First-principles data

TiHfB4 [P6/mmm] by r2SCAN meta-GGA -> atomic volume 9 Å³/atom
Ru3Ge [P4/mmm] by DFT (PBEsol) -> atomic volume 13 Å³/atom
Be15Zn16CaSe32 [I-4] by B3LYP -> atomic volume 21 Å³/atom
CdMg4Se5 [Cmc2_1] by r²SCAN+rVV10 -> atomic volume 26 Å³/atom
La3B2N4 [Immm], NM calculation by r2SCAN meta-GGA -> atomic volume 14 Å³/atom
Nb3Si2 [P4/mbm] by r²SCAN+rVV10 -> atomic volume 16 Å³/atom
Al4Mn [I4/m] by r2SCAN meta-GGA -> atomic volume 15 Å³/atom
Ga5Ni2Sr [Immm] by r2SCAN meta-GGA -> atomic volume 17 Å³/atom
InCuGeSe4 [I-4] by r2SCAN meta-GGA -> atomic volume 26 Å³/atom
Y4MgGa12 [Im-3m] by r²SCAN+rVV10 -> atomic volume 19 Å³/atom
Sc5SbTe4 [I4/m] by r2SCAN meta-GGA -> atomic volume 26 Å³/atom
RbFe2P2 [I4/mmm] by revTPSS -> atomic volume 18 Å³/atom
TiS2 [R3m] by r²SCAN+rVV10 -> atomic volume 19 Å³/atom; vs lab value: TiS2 (C2/m): volume = 39.12 Å³/atom (diffraction)
ReLi2Br6 [P-31m] by r²SCAN+rVV10 -> atomic volume 26 Å³/atom
InZnAsTe [Pmn2_1] by r²SCAN+rVV10 -> atomic volume 28 Å³/atom
Ta24B6OTe47 [Pm], NM calculation by r²SCAN+rVV10 -> atomic volume 26 Å³/atom